Simulation summary

SCAN run on GaIn3N4 in P-4m2 finished: computed band gap = 0.15 eV
SevenNet-0 (machine-learned potential) run on VWHfC2 in R3m finished: volume = 12.2 Å³ per atom
PET-MAD-S 1.6+D3(BJ) (machine-learned potential) run on B2NP in Amm2 finished: Voigt–Reuss–Hill shear modulus = 91.15 GPa, Young's modulus (Voigt–Reuss–Hill average) = 232.6 GPa, Poisson's ratio νH in the Hill approximation = 0.276, polycrystalline longitudinal elastic wave velocity vl = 10.57 km/s, S-wave velocity of the polycrystalline material = 5.878 km/s, Debye temperature ΘD from the average sound velocity = 890.6 K
PBEsol run on c-BN, (110)-plane biaxial strain: +2% finished: lowest q = 0 optical phonon frequency ν_opt (minus sign if imaginary) = 971.0 1/cm, directionally averaged lattice thermal conductivity κL at 300 K = 696.4 W/m·K, Tr(κL)/3 at 300 K with zero isotopic mass variance = 1476 W/m·K; vs measured: unstrained BN (zinc blende, F-43m): thermal conductivity 7.4 W/(cm K) (300 K, highest experimentally achieved)
PBEsol run on γ-MoC in P-6m2, +0.75% uniaxial strain parallel to [11-20] finished: computed band gap = 0.00 eV; vs measured: unstrained MoC (phase not stated): band gap 0 eV (a metal, no gap)
WC run on β-tin Si in I41/amd finished: electronic DOS in a window of about ±0.2 eV centered on the Fermi energy = 0.361 states/eV per atom, average vF = 12.59 10⁵ m/s
TPSS run on rock-salt CaTe in Fm-3m, -2% biaxial strain in the (111) plane finished: volume = 31.8 Å³ per atom; vs measured: unstrained CaTe (Fm-3m): volume 31.93 Å³/atom (diffraction)
GW (G0W0@PBE) run on rock-salt CsH in Fm-3m finished: computed band gap = 4.16 eV; vs measured: band gap 4.4 eV (at zero pressure)
PBEsol run on body-centered cubic Ta finished: highest phonon frequency at q = 0 for the cell used in the calculation = 169.1 1/cm, Poisson's ratio νH in the Hill approximation = 0.358, polycrystalline longitudinal elastic wave velocity vl = 4.146 km/s, S-wave velocity of the polycrystalline material = 1.949 km/s, Debye temperature ΘD from the average sound velocity = 250.9 K; vs measured: Poisson's ratio 0.35 (bcc, soft annealed), longitudinal speed of sound 4.113 km/s (298 K, quasi-isotropic), transverse speed of sound 2.09 km/s, Debye temperature 240 K (compiled low-temperature limit)
PBEsol+D3(BJ) run on rock-salt BaS, P = 6 GPa finished: computed band gap = 1.68 eV; vs measured: BaS (Fm-3m) at ambient pressure: band gap 4.0 eV
PBE run on TiHfCN in P3m1 finished: bulk resistivity × MFP, basal plane = 19.52 10⁻¹⁶ Ω m², ρλ along the c-axis = 7.662 10⁻¹⁶ Ω m²
PBEsol run on AlBN2 in P3m1, -2.25% uniaxial strain parallel to [1-100] finished: directionally averaged hole effective mass (harmonic mean) = 0.853 m_e, Voigt–Reuss–Hill shear modulus = 146.7 GPa, Young's modulus (Voigt–Reuss–Hill average) = 370.9 GPa, elastic strain energy = 5.093 meV/atom, uniaxial normal stress (compression negative) = -8.932 GPa